Calculated properties

Within DFT (PBE), trigonal Cu₃Ni₃SeS₅ (space group P3m1, No. 156) is found to have an average DOS within approximately ±0.4 eV of the Fermi level of 0.535 states/eV per atom.
Within HSE06@PBE, cubic ordered Al₀.₇₅Ga₀.₂₅N (space group P4̄3m, No. 215) is found to have a theoretical energy gap of 4.68 eV. Experiment gives Al0.75Ga0.25N (alloy, P63mc) a band gap of 5.2 eV (film, doped, 295 K, photoluminescence).
monoclinic Cu₅Al (space group P2/m, No. 10) was studied in DFT (PBE), where its theoretical energy gap equals 0.00 eV.
A 2D slab of rhombohedral Sb₂SeTe₂ (space group R3m, No. 160) (1-layer-thick film) was studied in PBE+D3(BJ), where its E_f equals -0.07 eV/atom.
tetragonal NiO (space group P4₂/mmc, No. 131) was studied in hybrid DFT (HSE06), where its theoretical energy gap equals 2.30 eV. Experiment gives NiO (rock salt, Fm-3m) a band gap of 3.7 eV.
Within DFT (PBEsol), a 2D slab of Sn₃GeTeS₃Se₄ (remark: doubtful: the cell and its end members may not have kept one structure) is found to have an enthalpy of mixing from the two-dimensional end members Sn₃GeS₄Se₄ and Sn₃GeTe₄Se₄ of the same structure type of -1.492 meV/atom.
Within DFT (PBE), the (110) surface plane of cubic Cr₃Si (space group Fm3̄m, No. 225) (film 6.0 angstroms in thickness) (remark: doubtful) is found to have an average DOS within approximately ±0.2 eV of the Fermi level of 0.824 states/eV per atom, a spin polarization ratio near the Fermi energy of 6.61 % and a maximum local spin moment of 2.108 Bohr magnetons.
monoclinic In₃P₂Sb (space group Pm, No. 6) was studied in PET-OMat-S (machine-learned potential), where its E_f equals -0.15 eV/atom.